First-principles data

- CdZn₂Ga₂O₆ (#160): SevenNet-0 (machine-learned potential) E_form -1.52 eV atom⁻¹
- Cs2PbTe3 (Cmcm): RPBE (remark: doubtful: it includes the strain energy of another functional's geometry) E_form -0.66 eV atom⁻¹
- VTiSi2 (P21/m): MACE-MPA-0 (machine-learned potential) E_form -0.61 eV atom⁻¹
- WReSe₄ (#187): rev-vdW-DF2 E_form -0.31 eV atom⁻¹
- Pb₃In₂S₆ (#156): PET-OMat-S (machine-learned potential) (remark: doubtful: it includes the strain energy of another functional's geometry) E_form -0.39 eV atom⁻¹
- SnZrNb₂S₈ (#156): r2SCAN+D3(BJ)+SOC (remark: doubtful: it includes the strain energy of another functional's geometry) E_form -1.20 eV atom⁻¹
- Ti₂GeO₆ (#5): PBEsol E_form -2.59 eV atom⁻¹
- δ-NbNi₃: r2SCAN E_form -0.29 eV atom⁻¹ [lab value: formation enthalpy = -130 kJ/mol, or -0.33 eV per atom (give or take 0.049, by calorimetry)]
- ordered W₀.₇₅Mo₀.₂₅Fe₂ (#156): r2SCAN (remark: doubtful: it includes the strain energy of another functional's geometry) E_form 0.18 eV atom⁻¹
- TiNbCu₂ (#25): PBE E_form 0.14 eV atom⁻¹
- Na₃Gd₃ZnSb₄ (#36): PBE+U E_form -0.65 eV atom⁻¹
- Pd₅Pb₃ (#55): PW91 (remark: doubtful: it includes the strain energy of another functional's geometry) E_form -0.18 eV atom⁻¹
- SnPbSi6 (R3m): LDA E_form 0.20 eV atom⁻¹
- Ta2O5 (C2/m), started as C2: SevenNet-l3i5 (machine-learned potential) E_form -2.74 eV atom⁻¹ [lab value: Ta2O5 (β, orthorhombic): formation enthalpy = -2047.3 kJ/mol]
- α-Ga₄GeO₈: RPBE (remark: doubtful: it includes the strain energy of another functional's geometry) E_form -1.54 eV atom⁻¹
- NaVAs2O7 (C2): PBE+U E_form -2.00 eV atom⁻¹
- PbBi4Te7 (P-3m1): rev-vdW-DF2 E_form -0.26 eV atom⁻¹ [lab value: formation enthalpy = -0.193 eV/atom]
- LaPbAlTiO₆ (#131): SCAN (remark: doubtful: it includes the strain energy of another functional's geometry) E_form -3.13 eV atom⁻¹
- NiPdSi₂ (#11): PBEsol (remark: doubtful: it includes the strain energy of another functional's geometry) E_form -0.57 eV atom⁻¹
- γ-TaNO: PBEsol E_form -2.00 eV atom⁻¹
- HfSnS₃Se (#156): LDA E_form -1.08 eV atom⁻¹
- GaTa (Cmmm): PBE E_form -0.12 eV atom⁻¹
- ilmenite-type lithium tantalate: SevenNet-0+D3(BJ) (machine-learned potential) E_form -2.74 eV atom⁻¹ [lab value: LiTaO3 (rhombohedral, R3c): formation enthalpy = -1416 kJ/mol (powder, 298 K, oxide melt solution calorimetry with thermochemical cycle)]
- rock-salt zinc telluride: SevenNet-l3i5 (machine-learned potential) E_form -0.18 eV atom⁻¹ [lab value: ZnTe (F-43m): formation enthalpy = -30 kcal/mol (298 K)]
- ScBP2 (C2/m): PET-MAD-S 1.6 (machine-learned potential) E_form -0.65 eV atom⁻¹
- Sr2TiZrO6 (P4/mmm): LAK (remark: doubtful: it includes the strain energy of another functional's geometry) E_form -3.53 eV atom⁻¹
- copper antimony disulfide (CuSbS₂) (#166): PBEsol (remark: doubtful: it includes the strain energy of another functional's geometry) E_form -0.15 eV atom⁻¹ [lab value: CuSbS2 (Pnma): formation enthalpy = -127 kJ/mol (at 298 K, by electromotive force measurements)]
- Ti2PdCoSi4 (Pm): WC (remark: doubtful: it includes the strain energy of another functional's geometry) E_form -0.52 eV atom⁻¹
- Sr₂PdAu₃Ge₄ (#24): r2SCAN E_form -0.57 eV atom⁻¹
- Ti₄Hf₄CN₇ (#38): PBEsol E_form -1.78 eV atom⁻¹
- Ru₃RhN (#221): r2SCAN E_form 0.28 eV atom⁻¹
- ordered MgS₀.₆Se₀.₂Te₀.₂ (#44): LDA E_form -1.23 eV atom⁻¹